Simulation summary

Compound & Space group & Case & Functional & Remark & Result & observed \\
\hline
Br$_5$FrK$_4$ & #71 & +1.2% uniaxial strain along [010] & r2SCAN & - & E$_{strain}$ 0.546 meV/atom; uniaxial stress σ (positive in tension) 0.358 GPa & - \\
AlAsBi$_2$Ga$_2$ & #156 & - & AM05 & doubtful: it includes the strain energy of another functional's geometry & E$_f$ 0.01 eV/atom & - \\
CaAg3Ga2 & Cmmm & -1% biaxial strain in the (001) plane & MACE-MPA-0 (machine-learned potential) & without LO-TO splitting & highest-frequency Γ mode without LO–TO splitting 196 cm-1 & - \\
FrTe$_2$Y & #194 & - & LDA & - & lowest zone-center optical phonon frequency (negative if imaginary) 31.14 cm-1 & - \\
tetragonal germanium dioxide & - & - & LDA & - & atomic volume 9.1 A^3/atom & volume 9.22 Å³/atom (diffraction) \\
Nb4B2SnTe & P-6m2 & -2.4% uniaxial strain along [11-20] & PBEsol & - & atomic volume 16.0 A^3/atom & - \\
STe$_7$W$_4$ & #156 & - & r2SCAN+rVV10 & - & lowest zone-center optical phonon frequency (negative if imaginary) 14.57 cm-1 & - \\
Nb$_3$S$_2$ & #139 & - & vdW-DF2 & - & calculated band gap 0.00 eV & - \\
GaAlB2Sb4 & Pmm2 & +2% biaxial strain in the (001) plane & HSE06 & - & calculated minimum vertical band gap 0.488 eV; E$_{strain}$ 8.050 meV/atom; average of the two in-plane principal stresses (tension taken as positive) 2.612 GPa & - \\
Ca2Pd2Ru2SiGe3 & C2 & - & AM05 & doubtful: it includes the strain energy of another functional's geometry & formation energy referenced to the I$\bar{4}$m2 phases of CaPdRuGe$_2$ and CaPdRuSi$_2$ -1.311 meV/atom & - \\
ZrTiAs2 & P63mc & - & SevenNet-l3i5 (machine-learned potential) & without LO-TO splitting & highest-frequency Γ mode without LO–TO splitting 230 cm-1 & - \\
Co2TaSi2 & I4/mmm & - & PET-OMat-S (machine-learned potential) & - & G$_{VRH}$ 92.96 GPa; aggregate Young's modulus Y (VRH) 242.4 GPa; single-crystal elastic constant C11 303.5 GPa; single-crystal elastic constant C12 159.8 GPa; single-crystal elastic constant C13 147.2 GPa; single-crystal elastic constant C33 339.7 GPa & - \\
B$_4$P$_3$Sb & #156 & +0.5% uniaxial strain along [1-100] & BEEF-vdW & - & atomic volume 13.4 A^3/atom & - \\
Al$_5$Ti & #12 & - & r2SCAN & doubtful & direction-averaged Drude plasma frequency 5.248 eV & - \\
Ba$_2$C$_4$CaCdO$_{12}$ & #6 & - & PBEsol+D3(BJ) & doubtful & average electron effective mass 0.98 m0 & - \\
Al$_2$In$_3$N$_8$Sc$_3$ & #10 & - & HISS & - & calculated band gap 3.88 eV & - \\